At the DSH level, Mg2CdZnSe2S2 (space group C2, #5) shows a computed bandgap of 3.69 eV.

At the PBEsol level, Hf4AsSnN2 (space group P-6m2, #187) (using the Hf4AuSnN2 cell parameters) shows a basal-plane ρe-ph at 300 K of 21.33 micro-ohm cm, a ρc (phonon-limited, 300 K) of 60.96 micro-ohm cm, an electron-phonon coupling parameter of 0.558 and a mean free path of electrons at 300 K of 6.353 nm.

At the r2SCAN-L level, ZrSi3CGe3 (space group R3m) shows a density of states within about 0.2 eV of the Fermi energy of 0.068 states/eV per atom.

According to r2SCAN, ZrNbAl4 (space group F-43m) (-0.5% biaxial strain in the (001) plane) has a min. optical phonon freq. at Γ (imag. as negative) of 158.5 1/cm.

According to PBEsol, Ag2ZrSeTe2 (space group Cmc21, #36) (remark: without LO-TO splitting) has a highest-frequency Γ mode without LO–TO splitting of 262 1/cm.

At the PBEsol+D3(BJ) level, Na3Sr3AsSb2 (space group P-62m) shows a cell volume per atom of 28.1 Å^3/atom.

At the LDA level, NaIrS2 (space group R-3m, #166) (remark: doubtful: it includes the strain energy of another functional's geometry) shows a formation energy per atom of -0.60 eV atom⁻¹.

According to LDA, Pb4Se2STe (space group Pm, #6) (remark: doubtful: it relaxed to a cell whose proportions differ from the given one's by over 8%; without LO-TO splitting) has a highest-frequency Γ mode without LO–TO splitting of 195 1/cm.

According to r2SCAN+D3(BJ), HfSnPt3Se10 (space group P3m1) (at 1.5 GPa) (remark: without LO-TO splitting) has a highest-frequency Γ mode without LO–TO splitting of 267 1/cm.

According to HSE06, K2CdSiSe4 (space group I-42m, #121) (using the K2CdSiTe4 cell parameters) has a computed bandgap of 2.65 eV.

At the HSE06 level, Cs3RbTl2In2Te4 (space group Pm, #6) shows a cell volume per atom of 45.7 Å^3/atom.

At the PBEsol level, HfIrAuSn (space group I-4m2, #119) shows a formation energy per atom of -0.41 eV atom⁻¹.

At the BEEF-vdW level, BaCdCu2Hg (space group F222, #22) shows a density of states within about 0.4 eV of the Fermi energy of 0.521 states/eV per atom.

According to mBEEF, Sc3Pd2Ni (space group P4/mmm, #123) has a density of states within about 0.2 eV of the Fermi energy of 0.590 states/eV per atom.

At the SCAN level, ZnPd5As (space group P4/mmm, #123) (using the MgPd5As cell parameters) shows a computed bandgap of 0.00 eV.

According to LDA, CuInSnS4 (space group I-4, #82) has a formation energy per atom of -0.52 eV atom⁻¹.

At the HISS+SOC level, RhF3 (space group R-3c, #167) shows a computed bandgap of 4.42 eV.

At the DD-RSH-CAM level, LuTaO4 (space group I41/a, #88) shows a computed bandgap of 7.39 eV.

According to PBEsol, ordered Mg0.2Cd0.8Se (space group R3m, #160) (under biaxial strain of -2.4% in the (0001) plane) has a min. optical phonon freq. at Γ (imag. as negative) of 22.60 1/cm.

According to DD-RSH-CAM, K2CdGeS4 (space group C2, #5) has a computed lowest direct bandgap of 4.235 eV.

According to sX-LDA, Ga2SeTe2 (space group Cc, #9) (under biaxial strain of -0.5% in the (010) plane) has a computed lowest direct bandgap of 1.673 eV. In the lab, unstrained Ga2SeTe2 (defect zincblende, vacancies without long-range order, F-43m) shows a band gap of 1.27 eV (optical transmission and reflectance).

According to rev-vdW-DF2, YPtSb (space group F-43m) has a computed bandgap of 0.40 eV. Measurements on YPtSb (F-43m) find a band gap of 0.16 eV (high-temperature resistivity).

At the PET-OMAD-S (machine-learned potential) level, chalcopyrite ZnGeP2 shows a lattice thermal conductivity (κxx + κyy + κzz)/3 at 300 K of 40.66 W/m-K, a lattice thermal conductivity κ⊥ (normal to c) at 300 K of 40.95 W/m-K, a κph ∥ c at 300 K of 40.09 W/m-K and a κl,avg (300 K, no isotope scattering) of 45.43 W/m-K. In the lab, it shows a thermal conductivity of 0.35 W/(cm K), or 35 W/(m K) (chalcopyrite, single crystal), a thermal conductivity of 35 W/(m K) (single crystal, in the basal plane) and a thermal conductivity of 36 W/(m K) (along c, 300 K).

According to r2SCAN, SrPbF6 (space group R-3, #148) (+6.75% shear deformation between [1-100] and [11-20]) (remark: doubtful: the cells may differ in a second way, such as a distortion that only some of them made, so their differences needn't come from the stated change) has a static dielectric constant ε0 of 5.0.